r2SCAN meta-GGA run on monoclinic MgBe2Se3 in Cc, monoclinic finished: ρ_calc = 3.88 g/cc, E_hull (compound itself excluded from the hull) = 51 meV per atom, cohesive energy per atom = 3.88 eV/atom
AMSET without the carriers' screening of phonons (r²SCAN's bands fitted to HSE06's, with spin-orbit coupling) run on orthorhombic ordered ZnSe0.25S0.75 in Pmn2_1, orthorhombic finished: ratio of POP to total scattering rate for holes in the pristine crystal at T = 600 K = 96 %, p-type power factor anisotropy at 600 K (AMSET, best-axis peak over worst-axis value at the same doping) = 1.3, p-type PF_max (AMSET, best axis, 600 K) = 10.7 μW/(cm K²), AMSET-predicted p-type electrical conductivity at a carrier density of 10¹⁹ cm⁻³ and T = 600 K = 10 S/cm, hole mobility at p = 10¹⁹ cm⁻³ and 600 K (AMSET) = 7 cm² V⁻¹ s⁻¹
r2SCAN meta-GGA run on orthorhombic Cr3B4 in Immm, orthorhombic finished: absorption length at 30.4 nm (TDDFT) = 33.1 nm, absorption length at 58.4 nm (TDDFT) = 6.2 nm, TD-DFT reflectivity R at λ = 30.4 nm = 0.55 %, TD-DFT reflectivity R at λ = 58.4 nm = 38.9 %
r²SCAN's bands fitted to HSE06's (with spin-orbit coupling) run on ZnInGaTe4 in I-4 finished: E_g used (HSE06+SOC) = 1.52 eV
r²SCAN+rVV10 run on orthorhombic Ba2MnSe3 in Pnma, orthorhombic finished: maximum local magnetic moment = 4.20 μB, magnetization = 0.00 T, energy of the lowest non-ferromagnetic order relative to the ferromagnetic state = -39 meV per magnetic atom
r²SCAN+rVV10 run on rhombohedral MgZnTeSe in R3m, rhombohedral finished: formation energy = -0.86 eV/atom
HSE06+D3 run on rhombohedral HfGeO3 in R-3, rhombohedral finished: calculated energy gap = 3.25 eV
LDA against the same mixture relaxed again run on AlB2-type MnB2, compare: mixture finished: LDA energy relative to the mixture of competing phases = 113 meV per atom
Boltzmann equation in the hybrid HSE06, with Ba's mass set to 24.3 run on monoclinic BaMg2Si2O7 in C2/c, monoclinic, temperature: 300, mass of: Ba, mass: 24.3 finished: average phonon linewidth-to-frequency ratio at 300 K from the HSE06 Boltzmann transport equation with the mass of one element altered = 3.33 %, relative coherence contribution to the lattice thermal conductivity at 300 K (BTE, HSE06, mass of one element modified) = 39.81 %, relative contribution of four-phonon processes to the scattering of heat-carrying modes at 300 K, from the HSE06 Boltzmann transport equation with the atomic mass of one element modified = 16.9 %, median mean free path for heat conduction at 300 K from the phonon Boltzmann equation with HSE06 and a modified mass for one element = 10.6 nm
r2SCAN meta-GGA run on Cu2HgO2 in P43212 finished: mean atomic volume = 13.7 Å³ per atom
HSE06 hybrid DFT run on cubic CaIn2O4 in Fd-3m, cubic finished: calculated minimum direct band gap = 3.58 eV, calculated band gap including spin-orbit coupling = 3.58 eV, ρ_calc = 5.57 g/cc, E_hull (compound itself excluded from the hull) = -21 meV per atom; vs observed: CaIn2O4 (Pnma): band gap = 3.2 eV (powder, approximate, RuO2-loaded photocatalyst); CaIn2O4 (orthorhombic, Pnma): band gap = 3.88 eV (powder, diffuse reflectance)
r2SCAN meta-GGA run on cubic Ti7WN8 in Fm-3m, cubic finished: compression modulus = 309 GPa
r2SCAN meta-GGA run on orthorhombic V3PN in Cmcm, orthorhombic finished: r2SCAN resistivity of a square wire of width 8 nm at 300 K, including any spin-orbit correction = 61.6 μΩ-cm, Drude relaxation time at 300 K = 5.6 fs, r2SCAN Ziman electron-phonon resistivity at 77 K, SOC-corrected where applicable = 7.71 μΩ-cm, unscreened plasma frequency ω_p from the r²SCAN functional = 3.64 eV, (1/ρ)(dρ/dT) of the phonon-limited resistivity at 300 K in r2SCAN with any SOC correction = 0.394 % per K, ρ_max/ρ_min over directions (r2SCAN, SOC-corrected where applicable) = 1.82
r2SCAN meta-GGA run on tetragonal CuGaCl4 in P-42c, tetragonal finished: calculated Kane energy E_P of the lowest direct interband transition = 0.79 eV
r²SCAN, for the best-conducting or the mean polarisation run on hexagonal CaGaGe in P6_3/mmc, hexagonal (remark: above a zero of ε1 at 0.55 eV that is too damped to count) finished: lowest plasmon energy (best-conducting or mean polarization) = 13.74 eV
r²SCAN+rVV10 run on monoclinic AgHg2InSe4 in Cm, monoclinic finished: magnetization M = 0.00 μB/atom
r2SCAN meta-GGA run on orthorhombic Hf2NbSn in Cmcm, orthorhombic finished: spectral width of the hyperbolic region = 0.00 eV, C* = 2, color coordinate L* = 75, a* (redness/greenness) = 2, b* = 0.0, lowest of the three principal plasma energies = 2.99 eV
r²SCAN+rVV10 run on orthorhombic Y2Co3 in Cmce, orthorhombic finished: G = 36 GPa, modulus of elasticity in tension = 95 GPa
r2SCAN meta-GGA run on (021) orthorhombic Hf3GeC surface in Cmcm, orthorhombic finished: E_surf = 2.33 J/m^2
r2SCAN meta-GGA run on YRe2SiC in Cmcm finished: mean atomic volume = 15.5 Å³ per atom
r2SCAN meta-GGA run on (110) D8m W5Si3 surface finished: E_vac − E_F = 4.80 eV
rev-vdW-DF2 run on monoclinic LiC2O2 in C2/m, monoclinic finished: ρ_calc = 1.89 g/cc, E_hull (compound itself excluded from the hull) = 276 meV per atom
vdW-DF-cx run on hexagonal WRu3 in P6_3/mmc, hexagonal finished: ρ_calc = 14.50 g/cc, E_hull (compound itself excluded from the hull) = -8 meV per atom, total DOS at the Fermi energy = 1.01 per eV per atom
r²SCAN+U run on monoclinic Ba2V2Te2O11 in P2_1/m, monoclinic finished: ρ_calc = 4.83 g/cc, E_hull (compound itself excluded from the hull) = 3 meV per atom
r2SCAN meta-GGA run on tetragonal W2GeAs3 in P-4m2, tetragonal finished: square root of the Fermi-surface average of v_F² = 4.41 10⁵ m/s, a-axis plasma frequency = 4.52 eV, plasma frequency ω_p along b = 4.52 eV, c-axis plasma frequency = 2.56 eV
r2SCAN meta-GGA run on tetragonal Hf2Pd3Hg in P4mm, tetragonal finished: resistivity × mean free path (ρλ) = 19.3 10⁻¹⁶ Ω m², ρ_0λ along the optimal transport axis = 16.1 10⁻¹⁶ Ω m², product of bulk resistivity and mean free path along the least favourable axis = 32.7 10⁻¹⁶ Ω m², spin polarization P of the electric current (P < 0 for minority spin) = 0.00 %
r2SCAN meta-GGA run on (210) orthorhombic NbRhSb surface in Pnma, orthorhombic finished: E_vac − E_F = 4.51 eV
Boltzmann equation in PET-MAD, on a structure that the potential relaxed and DFT didn't run on Mg2HgTe3 in Cc, temperature: 300 finished: Tr(κ_L)/3 at 300 K (BTE, ML interatomic potential) = 1.46 W/m-K, maximum directional lattice thermal conductivity κ_lat at T = 300 K (BTE with MLIP force constants) = 1.71 W/m-K, κ_L along the lowest-κ direction at 300 K (MLIP, BTE) = 1.04 W/m-K, κ_ph anisotropy ratio (max/min, 300 K, MLFF + BTE) = 1.64, average lattice thermal conductivity without isotope scattering at 300 K from the Boltzmann transport equation with a machine-learned interatomic potential = 1.47 W/m-K, average fractional linewidth Γ/ω at T = 300 K from the phonon BTE with an ML potential = 2.31 %
r2SCAN meta-GGA run on (0001) trigonal PbCu2SiS4 surface in P3_221, trigonal finished: E_surf = 0.35 J/m^2
r²SCAN+rVV10 run on orthorhombic CaV3O5 in Cmcm, orthorhombic finished: mean atomic volume = 10.3 Å³ per atom
r2SCAN meta-GGA run on LaCu4GeP2 in P4/nmm finished: average interband ε_2 from 800 to 2500 nm = 20.2, mean absorption cross section per unit volume of a small sphere in water at wavelengths from 700 to 1350 nm = 8.1 μm² per μm³, mean absorption cross section per unit volume of a small sphere in water at wavelengths from 400 to 700 nm = 14.5 μm² per μm³
Boltzmann equation in r²SCAN, with Sr's mass set to 137.3 run on Sr-åkermanite (Sr2MgSi2O7), temperature: 300, mass of: Sr, mass: 137.3 finished: wave-like tunneling fraction of the lattice thermal conductivity at 300 K from the Boltzmann transport equation in r2SCAN with the mass of one element altered = 17.23 %, r2SCAN BTE 4ph share of heat-carrying phonon scattering at T = 300 K with mass substitution on one element = 8.7 %, κ-weighted median phonon MFP at 300 K with mass substitution on one element (Boltzmann transport, r2SCAN meta-GGA) = 30.3 nm, κ_L along a at 300 K (BTE, r2SCAN, one element's mass modified) = 2.79 W/m-K, r2SCAN lattice thermal conductivity κ_lat in the b direction at 300 K from the Boltzmann transport equation with one element's mass altered = 2.79 W/m-K, c-axis lattice thermal conductivity at 300 K from the Boltzmann transport equation in r2SCAN with the atomic mass of one element altered = 1.93 W/m-K